## W₂Ir₃B₅ (#38)
r2SCAN, intrinsic part, bands filled at 300 K results
spin Hall conductivity (r2SCAN): 45 ħ/e S/cm
SHC for spin along the spin-current direction (r2SCAN): 62 ħ/e S/cm

## Ni₃GeTe₂ (#194)
r2SCAN+rVV10 results
cell volume per atom: 18.1 Å3/atom

## Ca3WO6 (P21/c), (101) surface
r2SCAN+U results
remark: perhaps lowered by a distortion
surface energy σ: 1.15 J/m^2

## Pd₄Pt₁₆As₅Se₁₁ (#1)
r2SCAN, intrinsic part, bands filled at 300 K results
SHC for spin along the spin-current direction (r2SCAN): 422 ħ/e S/cm
spin Hall conductivity (r2SCAN): 232 ħ/e S/cm

## Tb2Ge2O7 (Fd-3m), element: Ge
a learned potential, harmonic, on a structure that the potential relaxed and DFT didn't results
minimum optical mode frequency at Γ from a machine-learning force field (MLFF, imaginary modes negative): 69 1/cm
highest Γ-point phonon frequency without LO-TO splitting (machine-learning potential): 763 1/cm
lowest phonon frequency at cell-doubling wavevectors from a machine-learning potential (negative if imaginary): 71 1/cm
wavenumber of the largest imaginary mode from a machine-learned force field (written as negative, 0 if absent): 0 1/cm
maximum phonon frequency (machine-learning potential): 785 1/cm
average phonon frequency from a machine-learning interatomic potential: 382 1/cm

## Li₂CaO (#156), nonmagnetic calculation
r²SCAN results
E_f: -1.53 eV atom⁻¹

## CsCu₂Br₃ (#63), temperature: 600, bands: hse06, doping: 21
r2SCAN's bands fitted to HSE06's (with spin-orbit coupling) results
bandgap of the input band structure (HSE06 with spin-orbit coupling, negative if the bands overlap): 3.06 eV

## ScHSe (#187)
r²SCAN results
compression modulus: 99 GPa

## L12 MnPd₃
r²SCAN results
cell volume per atom: 14.9 Å3/atom
observed: MnPd3 (I4/mmm): volume 14.83 Å³/atom (diffraction)

## Sm11Ni4In9 (Cmmm)
r2SCAN+rVV10 results
D_calc: 8.30 g/cm³
E_compound − E_competing phases: -7 meV/atom
total DOS at the Fermi energy: 0.54 per eV per atom

## Ca₂Cu₉Au (#65)
r²SCAN results
cell volume per atom: 15.3 Å3/atom

## Mn₂GaGe₂N₅ (#21)
r²SCAN results
E_f: -0.43 eV atom⁻¹

## Na₃BaNiBi₅ (#11), nonmagnetic calculation
r2SCAN+rVV10 results
D_calc: 7.60 g/cm³
E_coh: 2.75 eV atom⁻¹
total DOS at the Fermi energy: 0.404 per eV per atom

## Sc₂Ti₂MoIn (1 1 0) (#123)
PBEsol results
vacuum work function: 4.04 eV

## NbW₃ (#166)
G0W0@r2SCAN results
G0W0 quasiparticle lifetime of electrons 2 eV above the Fermi level: 16.0 fs
G0W0 electron inelastic mean free path at 2 eV: 11.9 nm
G0W0 electron inelastic mean free path at 5 eV: 1.6 nm
G0W0 quasiparticle lifetime of holes 2 eV below the Fermi level: 10.1 fs
inelastic mean free path (IMFP) of 2 eV holes from G₀W₀: 4.2 nm

## K₂InGaSn₄ (#4)
r2SCAN+rVV10 results
magnetic moment: 0.00 μ_B/atom